Calculated properties

crystal & space group & case & theory & volume [Å³/atom] & lab value \\
\hline
FeCoYSi2 & #119 & - & r²SCAN & 14.6 & - \\
hcp Ru & P63/mmc & - & PET-OMAD-S (machine-learned potential) & 13.3 & volume = 13.55 Å³/atom (diffraction) \\
BiY2O2 & #139 & - & GGA-PBEsol & 19.6 & - \\
Cu5RhTa2 & #38 & - & PET-OMat-S (machine-learned potential) & 13.8 & - \\
Zr4SiGe & #125 & superlattice with a 1 + 1 repeat & PET-OMat-S (machine-learned potential) & 19.8 & - \\
FeNi2W & P4/mmm & - & GAM & 11.7 & - \\
Sn4SSeTe2 & #166 & - & PET-MAD-S 1.6 (machine-learned potential) & 29.2 & - \\
AgTi4 & #139 & - & HSE & 17.2 & - \\
CsCl-type InRh & #221 & - & GGA-PBEsol & 16.3 & volume = 16.32 Å³/atom (diffraction) \\
Mn4NbTaHf2 & #123 & superlattice with a 1 + 1 repeat & GGA-PBEsol & 14.4 & - \\
YLiMg2 & #123 & superlattice with a 3 + 3 repeat & HSE & 24.4 & - \\
CuPdTe2Se2 & #10 & superlattice with a 1 + 1 repeat & r²SCAN & 21.9 & - \\
Ru3As2 & #164 & - & HSE & 14.9 & - \\
Ta5VPdAu & Pmm2 & 3 + 3 superlattice & PET-OMat-S (machine-learned potential) & 17.2 & - \\
Ir2TiHf & #51 & superlattice with a 2 + 2 repeat & SevenNet-l3i5 (machine-learned potential) & 16.4 & - \\
Zr4Ag & I4/mmm & - & r²SCAN & 21.9 & - \\